Computed values

1. Pb2ZrTiO6 (Pmm2): r2SCANh theoretical widest gap near the Fermi level 3.495 eV, theoretical gap between filled and empty levels 3.495 eV
2. In2SeS (P63mc), sheet, 3 layers: PBEsol+D3(BJ) (remark: doubtful) electron affinity 5.11 eV
3. Sn2GeSi (P-4m2), neutral Si vacancy, 32-atom cell, from the pure elements: r2SCAN formation energy 1.47 eV
4. Cd2HgS2Se (Cm, #8), neutral S-site vacancy (next to 3 Cd and 1 Hg), 36-atom cell: PBEsol+D3(BJ) theoretical widest gap near the Fermi level 1.250 eV, theoretical gap between filled and empty levels 1.250 eV
5. copper monoxide (CuO) (P42/mmc, #131), (101) facet, 10.1 Å film: LDA+U density of states within about 0.2 eV of the Fermi level 0.506 states/eV per atom
6. CdSSe4Zn4 (Cm, #8), neutral Zn-site vacancy (site 2 of 4), 30-atom cell, from the pure elements: PBEsol formation energy 3.19 eV
7. Ga2In2P3Sb (Cmm2, #35): PBE+D3 highest zone-centre vibration of the computed cell 319.8 cm⁻¹
8. Ge2InSbTe5 (P3m1, #156), substitutional Bi impurity at the Te site (site 3 of 5), 1 in 20: r2SCAN+rVV10 lattice constant a 4.214 Å, lattice constant c 17.42 Å, mean distance from the doped site to its 6 nearest neighbours 3.102 Å, change in volume per atom 0.164 %
9. SnO2 (P63mc), sheet, 5 layers: rev-vdW-DF2 theoretical band gap 1.57 eV; vs experiment: bulk SnO2 (tetragonal, P42/mnm): band gap = 3.6 eV
10. AuLaSn (P63mc, #186), substitutional Li impurity at the Au site, under +1.2% of biaxial strain in the (0001) plane, 25% Li: PBEsol density of states within about 0.4 eV of the Fermi level 0.231 states/eV per atom
11. rock-salt lead monotelluride, (001) facet, 16.4 Å film: RPBE (remark: doubtful: it includes the strain energy of another functional's geometry) surface energy 0.09 J/m²
12. fcc metallic silver: PET-MAD-S 1.6 (machine-learned potential) volume 17.5 Å³ per atom; vs experiment: volume = 17.06 Å³/atom (diffraction)
13. Te4TiZn (P2/m, #10): LDA (remark: doubtful: it includes the strain energy of another functional's geometry) formation energy -0.30 eV per atom
14. PtSeTe (P3m1, #156): PET-OMAD-S (machine-learned potential) formation energy -0.39 eV per atom
15. Fe2SiP (Pmc21), (010) surface, 5.9 Å film: PBE (remark: doubtful: it includes the strain energy of another functional's geometry) surface energy 3.42 J/m²
16. Al3GaSSeTe2, freestanding sheet: HSE06 (remark: doubtful) ionization energy 5.46 eV